DFT results

formula	symmetry	system	experiment	theory	remark	result
BaLi2Se2	I4/mmm	-	-	r2SCAN	-	calculated band gap E_g 2.1 eV
AgCdInSb2	Cmc21, No. 36	-	-	SCAN	-	density of states within about 0.2 eV of the Fermi energy 0.353 states/eV per atom
alpha-cristobalite SiO2	P41212	+0.75% shear strain between [110] and [001]	unstrained SiO2 (P41212): highest zone-centre phonon = 1196 cm⁻¹ (powder, infrared spectroscopy)	MACE-MPA-0+D3(BJ) (machine-learned potential)	without LO-TO splitting	highest-frequency Γ mode without LO–TO splitting 1145 cm⁻¹
Pb3ZrNb2O9	P4mm, No. 99	uniaxial strain ε = +1.6% along [001]	-	r2SCAN	-	mean atomic volume 14 A^3/atom
LaBi2O4Br	P4/mmm, No. 123	-	-	PBE	-	formation enthalpy -2.0 eV atom⁻¹
CdCuO2	P4/mmm, No. 123	-	-	LDA	-	density of states within about 0.2 eV of the Fermi energy 0.197 states/eV per atom; avg. Fermi velocity v_F 6.049 10⁵ m/s
Ta2Ni3P4	Cmce, No. 64	-	-	PBE	-	lattice parameter a 4.905 Å; cell parameter along the b axis 14.70 Å; c 6.476 Å
HfZr3W2N6	P-3m1, No. 164	-	-	PBEsol	-	mass per unit volume 11.12 g/cc; avg. NN distance r_NN 2.229 Å; lattice parameter a 2.990 Å; c 17.44 Å; average of the 6 shortest interatomic distances from the W site 2.194 Å